Simulation summary

B2 RuAl (space group Pm-3m), -4.5% uniaxial strain along [001] by PET-OMAD-S (machine-learned potential) => strain energy 18.19 meV/atom, stress along the uniaxial loading direction (positive for tension) -10.46 GPa
monoclinic BiTl2SbSe4 (space group C2/m), +2% biaxial strain in the (010) plane by HSEsol (remark: doubtful: the gap is so narrow that the bands may be crossed or inverted) => calculated band-gap energy 0.04 eV
B2 RuHf by MACE-MPA-0 (machine-learned potential) => compression modulus 196 GPa
tetragonal NbRuSr2O6 (space group P4/mmm), +2% uniaxial strain along [001], other dimensions held by PBEsol => mean nearest-neighbour (NN) spacing 2.142 angstrom, minimum first-shell distance around Ru 2.004 angstrom, longest center-to-vertex distance in the Ru coordination polyhedron 2.025 angstrom
phosgenite-type Pb2CO3Br2, at 7.5 GPa by r2SCAN => length of lattice vector a 8.019 angstrom, length of lattice vector c 8.802 angstrom, calculated density 7.442 g/cm³, mean nearest-neighbour (NN) spacing 1.987 angstrom, minimum first-shell distance around Br 3.030 angstrom, longest center-to-vertex distance in the Br coordination polyhedron 3.859 angstrom [lab value: Pb2CO3Br2 (phase not stated) at ambient pressure: density = 6.55 g/cm³ (single crystal, 288 K, synthetic tetragonal crystals, specific gravity); Pb2CO3Br2 (phosgenite type, P4/mbm) at ambient pressure: a = 8.36, c = 9.08 Å]
trigonal Zn5MgO6 (space group P3m1), +1% uniaxial strain along [1-100] by r2SCAN => average lateral strain -0.329 %
orthorhombic AlGaNP (space group Pmm2), -0.5% uniaxial strain along [100] by PBE => longest center-to-vertex distance in the N coordination polyhedron 2.094 angstrom, average lateral strain 0.137 %
hexagonal AlB2N3 (space group P63/mmc) by PBE0@PBE => calculated band-gap energy 4.60 eV
Hf5MoC4 (space group P-3m1), at 4 GPa by vdW-DF-cx => near-Fermi-level density of states (DOS, window half-width ≈ 0.2 eV) 0.369 states/eV per atom
tetragonal NbGaO4 (space group P-4m2) by MACE-MPA-0 (machine-learned potential) => formation energy -2.30 eV atom⁻¹
orthorhombic GeSi2 (space group Imm2) by PBEsol => calculated band-gap energy 0.43 eV
trigonal ZnPbTe2 (space group P3m1) by PET-OMat-S (machine-learned potential) => volume 37.6 Å³/atom
hexagonal In2ZnS4 (space group P63mc), -3% uniaxial strain along [1-100], other dimensions held by PBE+D3(BJ) => calculated min. direct gap 0.210 eV [lab value: unstrained In2ZnS4 (P63mc): band gap = 2.46 eV (powder, diffuse reflectance)]
tetragonal SrN2 (space group I4/mmm) by r2SCAN (remark: without LO-TO splitting) => ω_max(Γ) 1583 cm⁻¹
monoclinic TiNb2HfC4 (space group C2/m), +2.4% biaxial strain in the (001) plane by PBEsol => longest center-to-vertex distance in the Hf coordination polyhedron 2.297 angstrom, relative change in the (001) interplanar spacing -1.156 %
monoclinic ScYBN3 (space group C2/m) by MS2 => calculated band-gap energy 0.59 eV
bcc W by PBEsol => volume 15.7 Å³/atom [lab value: volume = 15.85 Å³/atom (diffraction)]
Mo5W3 (space group Im-3m) by r2SCAN+rVV10 => near-Fermi-level density of states (DOS, window half-width ≈ 0.2 eV) 0.502 states/eV per atom
trigonal TiHfBa2Se6 (space group P-3m1), +3% uniaxial strain along [0001] by MACE-MPA-0 (machine-learned potential) => strain energy 5.780 meV/atom, stress along the uniaxial loading direction (positive for tension) 2.204 GPa
zinc-blende HfC by PBEsol => Voigt–Reuss–Hill shear modulus 22.97 GPa, Hill Young's modulus E_H 65.84 GPa, c11 170.3 GPa, c12 160.6 GPa, c44 55.46 GPa [lab value: HfC (Fm-3m): shear modulus = 193 GPa (300 K); HfC (rock salt, Fm-3m): Young's modulus = 424 GPa]
hexagonal ScBN2 (space group P-6m2) by vdW-DF-cx => formation energy -0.03 eV atom⁻¹
LuBiAl2O6 (space group R32) by RPBE => effective mass of electrons 0.41 m₀
orthorhombic NiCoFe2 (space group Amm2) by MACE-MPA-0 (machine-learned potential) (remark: doubtful: it relaxed to a cell whose proportions differ from the given one's by over 8%) => volume 11.5 Å³/atom
tetragonal MoCeBa2S6 (space group P4/mmm) by LAK (remark: doubtful: it includes the strain energy of another functional's geometry) => formation energy -1.69 eV atom⁻¹
WMoO6, sheet by r2SCAN+SOC => calculated band-gap energy 1.65 eV
Heusler SnCuRh2, +2.4% biaxial strain in the (001) plane by WC => calculated band-gap energy 0.00 eV
orthorhombic ordered Sn0.25Si0.25Ge0.5 (space group Fmm2), +2% biaxial strain in the (001) plane by GFN1-xTB (tight binding) => strain energy 4.499 meV/atom, average in-plane stress (tensile positive) 1.176 GPa
β-Si3N4 (space group P63/m), started as P63 by r2SCAN+D3(BJ) => energy relative to the P63/m phase 0.00 meV/atom
tetragonal Mn2AuAgAs2 (space group P-4m2) by SevenNet-l3i5 (machine-learned potential) => formation energy 0.06 eV atom⁻¹
orthorhombic GaScB2N4 (space group Amm2), +1% uniaxial strain along [010], other dimensions held by AM05 => calculated min. direct gap 1.906 eV
rutile-type CaBr2, -1% uniaxial strain along [110] by rSCAN => directional harmonic mean hole mass ⟨1/m_h*⟩⁻¹ 1.577 m₀
orthorhombic BC2O (space group Pmm2) by PBEsol => volume 9.4 Å³/atom